Simulation summary

Q: What does GGA-PBEsol give for AlAsLaP [R3m, No. 160] (on the lattice of TlAlPAs)?
A: The theoretical direct band gap is 1.194 eV.

Q: What does LDA give for AgAl2O3I [Cm] (remark: doubtful: it includes the strain energy of another functional's geometry)?
A: The formation energy per atom is -2.14 eV/atom.

Q: What does GGA-PBEsol give for Sc3InYN5 [R3m] (remark: without LO-TO splitting)?
A: The highest phonon wavenumber at q = 0 (without LO–TO splitting) is 617 cm⁻¹.

Task: estimate the HSE result for As$_{4}$BaCo$_{2}$Rh$_{2}$Sr [C222, No. 21].
Answer: formation energy per atom -0.67 eV/atom

Q: What does WC give for intermetallic ErPt$_{5}$ [P6/mmm, No. 191]?
A: The total magnetic moment per atom is 0.44 μB per atom.

Q: What does PET-OMat-S (machine-learned potential) give for the gallium aluminum phosphide GaAlP$_{2}$ [R3m, No. 160]?
A: The mean atomic volume is 20.9 Å^3/atom.

Task: estimate the HSE result for As$_{8}$Mg$_{3}$Si$_{4}$Zn [P1, No. 1].
Answer: theoretical band gap E$_{g}$ 1.91 eV

Q: What does r²SCAN give for the zirconium titanium carbide ZrTi$_{3}$C$_{4}$ [Pm-3m, No. 221]?
A: The theoretical band gap E$_{g}$ is 0.00 eV.

Q: What does mBJ give for Li2MgZnBi2 [P-4m2]?
A: The harmonic mean of the directional hole effective masses is 0.103 m_e.

Q: What does MACE-MPA-0+D3(BJ) (machine-learned potential) give for the barium indium arsenide Ba$_{3}$In$_{2}$As$_{4}$ [C2/c, No. 15]?
A: The mean atomic volume is 31.7 Å^3/atom.

Q: What does DD-r2SCANH give for S$_{2}$Sb [C2/m, No. 12] (-1% biaxial strain in the (001) plane)?
A: The theoretical band gap E$_{g}$ is 1.24 eV.

Q: What does WC give for Ca4BiSe2I [I4/mmm]?
A: The mean atomic volume is 29.3 Å^3/atom.

Task: estimate the r²SCAN result for Tl2BaSn2Te4 [C2/m] (-3% uniaxial strain along [010]) (remark: doubtful).
Answer: average high-frequency dielectric constant 12.42 and n$_{∞}$ (orientational average) 3.525

Q: What does r2SCAN+rVV10 give for intermetallic SrCaRh$_{4}$Sn$_{4}$ [Cmmm, No. 65]?
A: The formation energy per atom is -0.66 eV/atom.

Q: What does mBEEF give for the tantalum titanium molybdenum sulfide TaTiMoS$_{6}$ [P3m1, No. 156] (remark: doubtful: it includes the strain energy of another functional's geometry)?
A: The formation energy per atom is -1.00 eV/atom.

Task: estimate the GGA-PBEsol result for ScGaAlN3 [Imm2].
Answer: harmonic mean of the directional hole effective masses 0.501 m_e, Hill-averaged shear modulus G$_{H}$ 138.3 GPa, Hill-averaged Young's modulus 345.0 GPa, Poisson's ratio ν$_{H}$ in the Hill approximation 0.247 and polycrystalline longitudinal elastic wave velocity v$_{l}$ 8.860 km/s

Task: estimate the LDA result for the rubidium sodium hydride RbNa$_{2}$H$_{3}$ [Immm, No. 71].
Answer: Debye temperature from elastic constants 332.0 K

Task: estimate the r2SCAN+D3(BJ)-ATM result for the sodium copper selenide NaCuSe [Cmcm, No. 63] (at 6 GPa).
Answer: ε(0) 10.0

Q: What does LDA give for ZnNbF6 [P312] (+2.4% biaxial strain in the (0001) plane)?
A: The mean atomic volume is 12.2 Å^3/atom.

Task: estimate the r²SCAN result for the vanadium tungsten nitride VW$_{2}$N$_{3}$ [Cm, No. 8] (on the lattice of TaW2N3).
Answer: electron-phonon coupling constant λ 1.051 and electron mean free path at room temperature 2.338 nm

Task: estimate the GGA-PBEsol result for CZTS [P-42m, No. 111] (-3.6% biaxial strain in the (001) plane).
Answer: mean atomic volume 18.9 Å^3/atom
In the lab, unstrained Cu2ZnSnS4 (I-4) shows a volume of 20.02 Å³/atom (293 K, diffraction).

Task: estimate the GGA-PBEsol result for MgIrAgAl [F-43m] (on the lattice of MgIrRhAl).
Answer: lowest zone-center optical phonon frequency (negative if imaginary) 144.6 cm⁻¹, electron-phonon coupling constant λ 0.216 and electron mean free path at room temperature 24.58 nm

Q: What does GGA-PBEsol give for NPSc$_{2}$ [P4/mmm, No. 123] (at 3 GPa)?
A: The lowest zone-center optical phonon frequency (negative if imaginary) is -148.2 cm⁻¹.

Task: estimate the PET-MAD-S 1.6 (machine-learned potential) result for Cu$_{2}$HgSe$_{2}$SiTe$_{2}$ [Fmm2, No. 42] (remark: without LO-TO splitting).
Answer: highest phonon wavenumber at q = 0 (without LO–TO splitting) 369 cm⁻¹